With r2SCAN meta-GGA, we obtain for manganese at the silicon position in trigonal Mg$_{2}$SiO$_{4}$ [#164] (on 1 of 6 sublattice sites) a total magnetic moment per cell of 3 μ_B and a largest single-site spin moment (m$_{max}$) of 2.417 μ_B.
Calculations on the (110) surface of LaNi3Zn2 [Cmcm] (12.2 Å film) with HSE06 hybrid DFT (remark: doubtful: it includes the strain energy of another functional's geometry) yield a γ$_{surf}$ of 1.21 J/m².
Calculations on a sheet of CrSeI [P21/m] (1 layer) with rVV10 yield a largest single-site spin moment (m$_{max}$) of 2.965 μ_B.
Calculations on neutral argon in an interstitial position in monoclinic Sn$_{4}$Zn [#15] (30-atom supercell) with optPBE-vdW (remark: doubtful: the cells may differ in a second way, such as a distortion that only some of them made, so their differences needn't come from the stated change) yield a N(E) within ~0.4 eV of E$_{F}$ of 0.454 states/eV per atom.
With DFT-LDA, we obtain for orthorhombic ZnAgSc$_{2}$ [#51] a N(E) within ~0.4 eV of E$_{F}$ of 0.944 states/eV per atom.
With r2SCAN meta-GGA, we obtain for orthorhombic Pd$_{6}$Fe$_{2}$V(010) [#69] (11.2-Å-thick slab) (remark: doubtful) a magnetization M of 0.66 μB/atom.
Calculations on a (110)-cut slab of InPd$_{2}$Zr (roughly 9 Å in thickness, outermost In sites occupied by Sn) with HSE06 hybrid DFT yield a work function Φ of 4.07 eV.
Calculations on tetragonal Ca$_{4}$Sr$_{4}$Si$_{3}$Ge [#107] with optPBE-vdW yield a ΔE$_{f}$ of -0.51 eV per atom.
Calculations on barium at the tantalum position in WC-type TaN (on 1 of 18 sublattice sites) with r2SCAN meta-GGA yield a unit cell dimension a of 2.975 Å, a unit-cell edge length c of 2.908 Å, a ⟨d$_{NN}$⟩ (dopant site, 6-fold coordination) of 2.457 Å and a per-atom volume change ΔV/V$_{0}$ of 3.467 %.
With MS0, we obtain for the (110) surface of Pd2NiTe4 [C2/m] (7.6 Å film) a work function Φ of 4.71 eV.
Calculations on selenium at the tellurium position in monoclinic Pb$_{6}$S$_{5}$Te [#10] (on 1 of 4 sublattice sites) with SevenNet-0 (machine-learned potential) yield a substitutional energy of -0.45 eV.
With r2SCAN meta-GGA, we obtain for neutral hydrogen in an interstitial position in tetragonal InIr$_{2}$Mg [#123] (32-atom supercell) a N(E) within ~0.4 eV of E$_{F}$ of 0.265 states/eV per atom.
Calculations on neutral antisite boron on the nitrogen sublattice in orthorhombic Ti$_{2}$BN [#63] (32-atom cell, chemical potentials of the pure elements) with DFT-LDA (remark: doubtful: it includes the strain energy of another functional's geometry) yield a defect formation enthalpy ΔH$_{f}$ of 3.72 eV.
Calculations on orthorhombic Hf$_{3}$CSb [#63] with HSE06 hybrid DFT (remark: doubtful: it includes the strain energy of another functional's geometry) yield a ΔE$_{f}$ of -0.82 eV per atom.
Calculations on a neutral sulfur vacancy defect (next to 1 Nb and 2 Ta) in orthorhombic MoNbTa$_{2}$S$_{8}$ [#25] (24-atom supercell) with SCAN+rVV10 yield a N(E) within ~0.4 eV of E$_{F}$ of 0.383 states/eV per atom.
With r²SCAN+rVV10, we obtain for cobalt at the nickel position (site 1 of 2) in rhombohedral NiCsF$_{3}$ [#160] (on 1 of 6 sublattice sites) a total magnetic moment per cell of 5 μ_B and a largest single-site spin moment (m$_{max}$) of 2.669 μ_B.
Calculations on orthorhombic Zn$_{2}$Mg$_{2}$CsAs$_{3}$ [#47] with HSE06 hybrid DFT yield a calculated largest energy gap near the Fermi level of 1.445 eV and a calculated occupied-unoccupied gap of 1.445 eV.
Calculations on a (001)-cut slab of WZnO$_{4}$ (~8 Å thick ({101} of the parent tetragonal lattice)) with HSE12 yield an electron affinity (EA) of 4.62 eV.
With r2SCAN meta-GGA, we obtain for monoclinic Ga$_{2}$Zn$_{3}$Ag$_{3}$ [#12] a ΔE$_{f}$ of 0.02 eV per atom.
With DFT (PBEsol), we obtain for Cs2RbAg3As2 [R-3m] an average electron effective mass of 0.44 mₑ.
Calculations on a neutral oxygen vacancy defect (site 1 of 4) in triclinic VMnP$_{2}$O$_{8}$F$_{2}$ [#2] (28-atom cell, chemical potentials of the pure elements) with r2SCAN meta-GGA yield a defect formation enthalpy ΔH$_{f}$ of 2.47 eV.
Calculations on LaFeSn3 [I4mm] with DFT-LDA yield a N(E) within ~0.4 eV of E$_{F}$ of 0.622 states/eV per atom.
Experiment gives undoped InYO3 (P63cm) a band gap of 3.8 eV (powder, diffuse reflectance edge). With HSEsol, we obtain for phosphorus at the oxygen position (site 3 of 4) in hexagonal InYO$_{3}$ [#185] (on 1 of 18 sublattice sites) a calculated largest energy gap near the Fermi level of 1.149 eV, a calculated occupied-unoccupied gap of 1.149 eV, a total magnetic moment per cell of 1 μ_B and a largest single-site spin moment (m$_{max}$) of 0.333 μ_B.
Calculations on a neutral ruthenium vacancy defect (12-fold site) in hexagonal Ru$_{6}$YAs$_{4}$ [#187] (33-atom cell, chemical potentials of the pure elements) with DFT (PBEsol) yield a defect formation enthalpy ΔH$_{f}$ of 0.69 eV.